Computed values

Within r2SCAN, the (010) surface of HfIrAl2 (space group Cmcm) (9.6 Å film) is found to have a calculated band gap of 0.0 eV.
Within HSE06, the (010) surface of In2Ga2P3As (space group Cm, #8) (6.0 Å film) is found to have a calculated band gap of 1.8 eV.
Within PBEsol, a (110) slab of MgPdAuZn (about 13 Å thick) is found to have a calculated band gap of 0.0 eV.
Within HSE06, BeZnSiGeAs4 (space group I-4, #82) is found to have a calculated band gap of 1.4 eV.
Within r2SCAN, MgCd3Te2Se2 (space group Cmm2, #35) is found to have a calculated band gap of 1.3 eV.
Within HSE06, KNa2YBr6 (space group R3) is found to have a calculated band gap of 5.8 eV.
Within r2SCAN, the (010) surface of NaMn3O6 (space group C2/m, #12) (12.6 Å film) is found to have a calculated band gap of 0.0 eV.
Within LDA, a freestanding sheet of ZrTe (space group P4/nmm, #129) (1 layer) is found to have a calculated band gap of 0.0 eV.
Within PBEsol, ZnReF6 (space group R-3, #148) is found to have a calculated band gap of 1.4 eV.
YSc2Ni3 (space group P4/mmm) was studied in HSE12s, where its calculated band gap equals 0.0 eV.
A sheet of PdTeI2 (space group P21/m) (1 layer) was studied in HSE06+D3(BJ), where its calculated band gap equals 0.8 eV.
Within HSE06, a (110) slab of Pd2AuZn (about 9 Å thick, with Cu for the outermost Au) is found to have a calculated band gap of 0.0 eV.
The (100) surface of Ca4Zn3In (space group I4/mmm, #139) (7.8 Å film) was studied in r2SCAN, where its calculated band gap equals 0.0 eV.
In the lab, bulk LiCl (Fm-3m) shows a band gap of 9.4 eV. The (001) surface of LiCl (space group P42/mnm) (11.8 Å film) was studied in HSE06, where its calculated band gap equals 7.1 eV.
Within PBEsol, Nb2VMoCr8 (space group P-4m2) is found to have a calculated band gap of 0.0 eV.
The (100) surface of YSc2N3 (space group P2_1/m, #11) (11.3 Å film) was studied in HISS, where its calculated band gap equals 1.0 eV.
Within HSE12+SOC, the (11-20) surface of Na2ThF6 (space group P-31m) (8.4 Å film) is found to have a calculated band gap of 7.9 eV.
Within HSE12s, Zr2CoNiPd2Ge3 (space group Amm2, #38) is found to have a calculated band gap of 0.0 eV.
The (11-20) surface of Cr2WMoN4 (space group P-6m2, #187) (5.6 Å film) was studied in HSE06, where its calculated band gap equals 0.0 eV.
A (101) slab of Th2Ge (about 12 Å thick, with Zn for the outermost Ge) was studied in HSE06, where its calculated band gap equals 0.0 eV.
The (100) surface of Zr3Ta2C5 (space group C2/m, #12) (14.0 Å film) was studied in HSEsol, where its calculated band gap equals 0.0 eV.
Within r2SCAN, ZrTa2C3 (space group I4/mmm) is found to have a calculated band gap of 0.0 eV.
Within HSE03, the (10-10) surface of Zr2TiAl3 (space group P6_3/mmc, #194) (9.3 Å film) is found to have a calculated band gap of 0.0 eV.
Sn2Si5C (space group Pm, #6) was studied in HSE06, where its calculated band gap equals 0.0 eV.